First-principles data

We ran GW (G0W0 from r2SCAN) on Sn4CdSe2Te3 in R3m and found that its calculated minimum direct band gap is 0.353 eV.
When Zn2SiO4-V in Imma is calculated with DD-r2SCANH, the calculated minimum direct band gap is 5.505 eV. Experiment gives Zn2SiO4 (willemite, R-3) a band gap of 5.4 eV.
We ran r2SCAN0 on PbZnS2 in I-42d and found that its calculated minimum direct band gap is 3.129 eV.
When SnO2 in P6_222 is calculated with evGW0@r2SCAN, the calculated minimum direct band gap is 4.932 eV. In the lab, SnO2 (P42/mnm) shows a band gap of 3.6 eV (300 K, optical).
We ran HSE06+D3 on C19H14F6N2 in P-1 (at 0.5 GPa) and found that its calculated minimum direct band gap is 2.659 eV.
We ran B3LYP on monoclinic Cu2GeS3 in Cc (-3% biaxial strain in the (100) plane) and found that its calculated minimum direct band gap is 1.863 eV. In the lab, unstrained Cu2GeS3 (Cc) shows a band gap of 1.65 eV (powder, 295 K, quantum-efficiency edge).
When CsSe3 in P-1 (+2.4% uniaxial strain along [001], other dimensions held) is calculated with SCAN+rVV10, the calculated minimum direct band gap is 1.271 eV.
When C12H6N2O2S2 in P2_1/c is calculated with evGW0@r2SCAN, the calculated minimum direct band gap is 2.696 eV.
We ran HISS on Ti2Br5Cl in Amm2 (remark: doubtful: a missing or small moment may come from starting with too little spin, or none) and found that its calculated minimum direct band gap is 1.865 eV.
When In3Al2P3As2 in R3m (at 4 GPa) is calculated with HSE06, the calculated minimum direct band gap is 1.754 eV.
We ran TPSS on Sr4MgTe5 in I4/mmm and found that its calculated minimum direct band gap is 1.611 eV.
We ran WC on MgLa2SnO6 in R-3 and found that its calculated minimum direct band gap is 4.277 eV.
When BaB2HfO6 in R-3 is calculated with HSE06, the calculated minimum direct band gap is 6.654 eV and the hole conductivity effective mass (directional harmonic mean) is 3.608 mₑ.
We ran CAM-B3LYP on Sn2SiSSe5 in P3m1 (on the lattice of Sn2GeSSe5) and found that its calculated minimum direct band gap is 3.814 eV.
When CdPO2F in P21/m is calculated with DD-r2SCANH, the calculated minimum direct band gap is 3.975 eV.
We ran QSGW on InAlPAs in P3m1 and found that its calculated minimum direct band gap is 1.929 eV.
We ran r2SCAN+rVV10 on MoW3Te8 in Imm2 and found that its calculated minimum direct band gap is 1.019 eV.
When CdAl4As2P2S in Pm (-1.5% biaxial strain in the (001) plane) is calculated with HSEsol, the calculated minimum direct band gap is 2.133 eV.
When Pb4SnS4Te in I4mm is calculated with HSE06, the calculated minimum direct band gap is 0.928 eV.
We ran HSE06 on K2AgAuSe2 in C2/m (on the lattice of K2AgAuS2) and found that its calculated minimum direct band gap is 3.227 eV and its hole conductivity effective mass (directional harmonic mean) is 0.772 mₑ.
When Pb8S5SeTe2 in P2/m is calculated with r²SCAN, the calculated minimum direct band gap is 0.527 eV.
We ran HSEsol on AgAlSiO4 in I-4 and found that its calculated minimum direct band gap is 4.454 eV.
When Li14P2N6O3 in P-3 (-1.2% biaxial strain in the (0001) plane) is calculated with PBEsol, the calculated minimum direct band gap is 3.960 eV.
When Pt4AsN7 in R3 is calculated with vdW-DF3-opt2, the calculated minimum direct band gap is 0.372 eV.